DFT results

HSE06, corrected for spin-orbit coupling predicts that rock-salt LaSb (space group Fm$\bar{3}$m) has a heat of formation of -1.52 eV atom⁻¹. Measurements on it find a formation enthalpy of -70.8 kcal/mol, or -1.54 eV/atom (NaCl type).
PET-MAD (a learned potential that was trained on r²SCAN), at its own relaxed structure and not DFT's gives scheelite-type SrMoO4 (space group I41/a) a cell volume per atom of 14.6 Å³/atom. Experiment gives it a volume of 14.59 Å³/atom (diffraction).
HSE06 hybrid DFT gives alpha-Ta$_{2}$SrO$_{6}$ a computed direct band gap of 4.86 eV. Experimentally, it has a band gap of 4.4 eV (orthorhombic).
PET-OMat (a learned potential that was trained on PBE), at its own relaxed structure and not DFT's predicts that C54 TiSi$_{2}$ (space group Fddd) has a cell volume per atom of 14.1 Å³/atom. When it is measured, the volume is 14.14 Å³/atom (diffraction).